monoclinic Pd5Au (#12), (100) surface plane, 11.3 Å film by GGA-PBEsol => work function 5.42 eV
tetragonal Zr2Nb2Pd (#139) by BEEF-vdW => density of states within about 0.2 eV of the Fermi level 0.959 states/eV per atom
tetragonal Sr2TiPtO6 (#87) by HSE06 => volume 12.0 Å³/atom
hexagonal TiMoAlC (#186) by GGA-PBEsol => bulk modulus 177 GPa
Bi (P63/mmc), (10-11) surface, 7.7 Å film by LDA (remark: doubtful) => density of states within about 0.2 eV of the Fermi level 0.781 states/eV per atom
Zr5Sc3Pb8 (Cm) by optB86b-vdW (remark: doubtful: it includes the strain energy of another functional's geometry) => formation energy -0.20 eV/atom
CaGe2P2 (R-3m) by r²SCAN+rVV10 => density of states within about 0.2 eV of the Fermi level 0.064 states/eV per atom
hexagonal Mn5Co (#189) by MEAM (force field) => elastic constant C44 31.79 GPa, Poisson's ratio (Hill average) 0.378, longitudinal speed of sound in a polycrystal 5.121 km/s, transverse speed of sound in a polycrystal 2.268 km/s, elastic Debye temperature 332.2 K
IrRh2 (I41/amd), (001) surface, 5.7 Å film by GGA-PBEsol => work function 5.31 eV
tetragonal NbPd7 (#139) by GGA-PBEsol => bulk modulus 211 GPa
TaNb4V2N7 (P-6m2) by vdW-DF3-opt1 => shear modulus (Hill average) 229.2 GPa, Young's modulus (Hill average) 559.5 GPa, elastic constant C11 599.5 GPa, elastic constant C12 205.3 GPa, elastic constant C13 147.6 GPa
Pa (I4/mmm), Zr substituting for Pa, 1 in 32 by GGA-PBEsol => density of states within about 0.4 eV of the Fermi level 2.280 states/eV per atom
tetragonal digallium pentatelluride (Ga2Te5) (#87), (101) surface plane, 10.3 Å film by N12-SX => calculated smallest direct gap 1.682 eV [experimental value: Ga2Te5 (I4/m): smallest direct gap = 1.36 eV (film, optical absorption corrected for scattering)]
tetragonal Rb2NiBr5 (#107) by MACE-MPA-0 (machine-learned potential) => lowest optical phonon at the zone centre (negative if imaginary) 23.98 cm⁻¹
hexagonal Ti2SnN (#194) by GGA-PBEsol => lowest optical phonon at the zone centre (negative if imaginary) 70.40 cm⁻¹
tetragonal Mg4NbPd5 (#123), neutral missing Nb atom (VNb), 40-atom cell by LDA => density of states within about 0.4 eV of the Fermi level 0.413 states/eV per atom